According to LDA (VWN), rutile NbO2 in P42/mnm (at 6 GPa) has a density of states within about 0.2 eV of the Fermi level of 0.482 states/eV per atom.
According to DFT-PBE, AlAs in P6₃mc (using the AlP cell parameters) has a static permittivity of 10.7. As measured, unstrained AlAs (F-43m) has a static permittivity of 10.06 (300 K, derived from the measured refractive index).
According to DFT-PBEsol, ordered Ta₀.₂₅Nb₀.₇₅As₀.₅P₀.₅ in Cm (+0.5% biaxial strain parallel to (001)) has a lattice constant a of 11.99 Å, a lattice constant b of 3.381 Å, a lattice constant c of 6.759 Å, a density of 8.491 g/cm³, a mean distance to the nearest neighbour of 2.540 Å and a shortest distance from P to its first shell of neighbours of 2.508 Å.
According to rigid-ion Morse (force field), Cu2O in Pn-3m (+3% uniaxial strain along [111]) (remark: without LO-TO splitting) has a top optical phonon of 702 cm-1. Experiment gives unstrained Cu2O (Pn-3m) a highest zone-centre phonon of 79 meV (Γ4- (Γ15-) mode).
At the PET-OMAD-S (machine-learned potential) level, Hf₂N₅Nb₂Zr in R3m shows an energy of formation of -1.64 eV/atom.
According to DFT-r2SCAN, orthorhombic N₂SiZn (+1% biaxial strain parallel to (001)) has a volume of 10.5 Å³/atom.
At the DFT-PBE level, AuPd in R3̄m shows a volume of 16.7 Å³/atom.
At the SevenNet-0 (machine-learned potential) level, Co3NiCu in R3m shows a shear modulus (Hill average) of 54.20 GPa, a Young's modulus (Hill average) of 150.2 GPa, an elastic constant C11 of 346.2 GPa, an elastic constant C12 of 200.1 GPa, an elastic constant C13 of 148.4 GPa and an elastic constant C33 of 296.1 GPa.
At the DFT-PBE level, Ge₂SiTa in R3m (remark: without LO-TO splitting) shows a top optical phonon of 365 cm-1.
According to PET-OMat-S (machine-learned potential), a two-dimensional structure of ordered MoSSe₀.₅Te₀.₅ has an energy of formation of -0.66 eV/atom.
At the DFT-PBEsol level, NaO₄Re in I4₁/a (+3.6% biaxial strain parallel to (001)) (remark: without LO-TO splitting) shows a top optical phonon of 961 cm-1.
At the WC level, L10 PtZn (+1% biaxial (001) strain at constant perpendicular cell length) shows a density of states within about 0.2 eV of the Fermi level of 0.222 states/eV per atom and a mean Fermi velocity of 10.96 10⁵ m/s.
According to DFT-PBEsol, AlO₃Sc in I4/mcm has a volume of 9.3 Å³/atom. In the lab, AlO3Sc (Pnma) shows a volume of 9.30 Å³/atom (293 K, diffraction).
According to DFT-r2SCAN, ordered Sn₀.₂₅Si₀.₂₅Ge₀.₅O₂ in P1̄ (-0.5% biaxial strain parallel to (001)) has a hole mass (harmonic mean over directions) of 1.343 m_e, an energy relative to the unstrained cell of 0.817 meV/atom and a mean in-plane stress, positive in tension of -2.291 GPa.
According to DFT (LDA), a two-dimensional structure of ordered W₀.₂₅Mo₀.₇₅O₃ (strained +2% along both in-plane axes) (remark: doubtful) has an ionization energy of 8.99 eV.
At the HSE06@PBE level, ordered CdSe₀.₅Te₀.₅ in R3m shows a calculated band gap of 0.84 eV.
At the MACE-MPA-0 (machine-learned potential) level, MoO₈TiW₂ in Cm (remark: doubtful: it relaxed to a cell whose proportions differ from the given one's by over 8%; without LO-TO splitting) shows a top optical phonon of 621 cm-1.
At the PBEsol0 level, AlLa₂O₆Sc in P6̄m2 shows a calculated smallest direct gap of 5.726 eV.
According to rev-vdW-DF2, SnSi4C3Ge2 in R3m has a volume of 14.9 Å³/atom.
At the DFT-PBE level, CoMgO₂ in P3m1 (remark: not the ground state) shows a density of 3.987 g/cm³, a mean distance to the nearest neighbour of 1.979 Å, a lattice constant a of 3.268 Å, a lattice constant c of 5.190 Å and a mean distance from the Co site to its 4 nearest neighbours of 1.990 Å.
According to DFT-PBEsol, GeHfO₄ in Cmmm (-0.8% biaxial strain parallel to (010)) has a static permittivity of 20.1.
According to PBE0, PbS₄Sc₂ in Pnma (-1.2% biaxial strain parallel to (001)) has a calculated smallest direct gap of 3.331 eV.
According to SevenNet-l3i5+D3(BJ) (machine-learned potential), SnSi4C5 in R3m has a bulk modulus of 217 GPa.
At the DFT-PBE level, Al₁₂As₉P₂Sb in Pm (+2.4% biaxial strain parallel to (010)) shows a calculated smallest direct gap of 1.124 eV.
According to DFT-r2SCAN, Pd₃PtSi₄ in Pm (+2.4% biaxial strain parallel to (010)) has a lattice constant a of 5.713 Å, a lattice constant b of 3.396 Å, a lattice constant c of 6.222 Å, a density of 8.621 g/cm³, a mean distance to the nearest neighbour of 2.452 Å and a shortest distance from Si to its first shell of neighbours of 2.436 Å.
According to DFT-PBEsol, Zn5SeTe4 in Imm2 (+2.25% biaxial strain in the (001) plane) has an energy relative to the unstrained cell of 5.065 meV/atom and a mean in-plane stress, positive in tension of 1.442 GPa.
At the PBE+D3(BJ) level, TaTe2 in R3m shows a volume of 25.6 Å³/atom. In experiments on TaTe2 (C2/m), the volume is 26.32 Å³/atom (diffraction).
According to rVV10, Mn₂Pb₂Te₅ in P3̄m1 has a density of states within about 0.2 eV of the Fermi level of 0.370 states/eV per atom, a spin polarisation near the Fermi level of 69.07 % and a largest spin moment on one atom of 3.893 μB.
At the DFT-PBEsol level, ordered KCl₀.₇₅Br₀.₂₅ in R3̄m (+1% biaxial strain parallel to (0001)) shows a lowest optical phonon at the zone centre (negative if imaginary) of 50.60 cm⁻¹ and a mean electronic relative permittivity of 2.438.
According to DFT-PBEsol, CdSTe₄ in Pmn2₁ has an energy of formation of 0.08 eV/atom.
At the PBE+D3(BJ) level, ordered In₀.₂₅Ga₀.₇₅Se₀.₂₅S₀.₇₅ in P3m1 (+0.8% biaxial strain parallel to (0001)) shows a lowest optical phonon at the zone centre (negative if imaginary) of 18.07 cm⁻¹.
At the WC level, Cd2AsCl in R3m (+0.8% biaxial strain in the (0001) plane) shows an energy relative to the unstrained cell of 1.154 meV/atom and a mean in-plane stress, positive in tension of 0.797 GPa.